Computed values

DFT-PBEsol run on Ge3As5 (R3m), at 1 GPa finished: volume = 20 Å³ per atom
PET-OMat-S (machine-learned potential) run on AgAuPd2In8 (P422) finished: volume = 22 Å³ per atom
PW91 run on AuCuSn₂ (R-3), +2% biaxial strain in the (0001) plane finished: volume = 23 Å³ per atom
PET-OMat-S (machine-learned potential) run on zeta-Mn₂N finished: volume = 10 Å³ per atom
DFT-PBEsol run on CuGaS₂ (R-3m), -3% biaxial strain in the (0001) plane finished: volume = 15 Å³ per atom; vs experimental value: unstrained CuGaS2 (I-42d): volume 18.75 Å³/atom (diffraction)
DFT-PBE run on GeSi₃O₈ (C2), +1.5% biaxial strain in the (001) plane finished: volume = 16 Å³ per atom
MACE-MPA-0 (machine-learned potential) run on Mg3Zn2Se5 (I4/mmm), at 20 GPa finished: volume = 17 Å³ per atom
DFT-PBEsol run on Ta₃SbO₁₀ (Pmm2) finished: volume = 14 Å³ per atom
DFT-PBEsol run on cubic BaZrO₃, started as Amm2 finished: volume = 15 Å³ per atom; vs experimental value: volume 14.73 Å³/atom (diffraction)
DFT (LDA) run on SrTiO₃ (P4mm) finished: volume = 12 Å³ per atom; vs experimental value: SrTiO3 (Pm-3m): volume 11.91 Å³/atom (diffraction)
PET-MAD-S 1.6+D3(BJ) (machine-learned potential) run on TiSn₂SiO₈ (P3m1), at 1 GPa finished: volume = 24 Å³ per atom
RPBE run on Sn3C (P3m1) finished: volume = 25 Å³ per atom